{"formula": "monoclinic Be2O8P2Pb", "sg": "P21/c, no. 14", "xc": "r²SCAN", "mean atomic volume [A^3/atom]": 11.8}
{"formula": "rhombohedral CaF6Li2Zn", "sg": "R3, no. 146", "xc": "r²SCAN", "mean atomic volume [A^3/atom]": 11.1}
{"formula": "monoclinic Bi3CaO13P3", "sg": "P21/m, no. 11", "xc": "r²SCAN", "mean atomic volume [A^3/atom]": 14.5}
{"formula": "orthorhombic Rh2SbSn", "sg": "Pmc21, no. 26", "xc": "r²SCAN", "mean atomic volume [A^3/atom]": 18.6}
{"formula": "cubic AlLiPdZr", "sg": "F-43m, no. 216", "xc": "r²SCAN", "mean atomic volume [A^3/atom]": 15.9}
{"formula": "cubic Cu2MgZr", "sg": "Fm-3m, no. 225", "xc": "r²SCAN", "mean atomic volume [A^3/atom]": 16.0}
{"formula": "ScH3", "sg": "Fm-3m", "xc": "r²SCAN", "mean atomic volume [A^3/atom]": 6.7}
{"formula": "tetragonal AgAl4Sc5", "sg": "P4/mmm, no. 123", "xc": "r²SCAN", "mean atomic volume [A^3/atom]": 19.4}
{"formula": "Li4Gd3Si4", "sg": "Immm", "xc": "r²SCAN", "mean atomic volume [A^3/atom]": 18.7}
{"formula": "CoPuBr6", "sg": "C2/m", "xc": "r2SCAN+U+rVV10", "mean atomic volume [A^3/atom]": 31.4}
{"formula": "Pd7Ga", "sg": "Fm-3m", "xc": "r²SCAN", "mean atomic volume [A^3/atom]": 14.8}
{"formula": "orthorhombic Ba2Bi2Cd", "sg": "Cmc21, no. 36", "xc": "r2SCAN+rVV10", "mean atomic volume [A^3/atom]": 39.3}
{"formula": "monoclinic Cu3O12Ta2Ti2", "sg": "C2/m, no. 12", "xc": "r2SCAN+U", "mean atomic volume [A^3/atom]": 10.9}
{"formula": "monoclinic BiSc4SeTe2", "sg": "P2/m, no. 10", "xc": "r²SCAN", "mean atomic volume [A^3/atom]": 24.6}
{"formula": "tetragonal CoNb4Ni", "sg": "I422, no. 97", "xc": "r²SCAN", "mean atomic volume [A^3/atom]": 15.5}
{"formula": "IrPd12Pt3", "sg": "P4/mmm", "xc": "r²SCAN", "mean atomic volume [A^3/atom]": 14.9}
{"formula": "monoclinic O7P2Si", "sg": "P21/c, no. 14", "xc": "r²SCAN", "mean atomic volume [A^3/atom]": 9.4, "experiment": "O7P2Si (P63): volume = 11.48 Å³/atom (diffraction)"}
{"formula": "trigonal AuMg3", "sg": "P-3c1, no. 165", "xc": "r²SCAN", "mean atomic volume [A^3/atom]": 19.9, "experiment": "volume = 19.73 Å³/atom (diffraction)"}
{"formula": "tetragonal Al4Au3MgSr2", "sg": "P-4m2, no. 115", "xc": "r²SCAN", "mean atomic volume [A^3/atom]": 21.8}
{"formula": "monoclinic Cl9Cu2K3Np", "sg": "C2/m, no. 12", "xc": "r2SCAN+rVV10", "mean atomic volume [A^3/atom]": 25.9}
{"formula": "monoclinic In3Pd2Y2", "sg": "C2/m, no. 12", "xc": "r²SCAN", "mean atomic volume [A^3/atom]": 22.1}
{"formula": "tetragonal CdCl6FeTl2", "sg": "P4mm, no. 99", "xc": "r2SCAN+U+rVV10", "mean atomic volume [A^3/atom]": 25.5}
{"formula": "monoclinic MoS10Ta4", "sg": "Cm, no. 8", "xc": "r2SCAN+rVV10", "mean atomic volume [A^3/atom]": 19.2}
{"formula": "rhombohedral Ca2Pd7Pt2Sr", "sg": "R-3m, no. 166", "xc": "r²SCAN", "mean atomic volume [A^3/atom]": 18.6}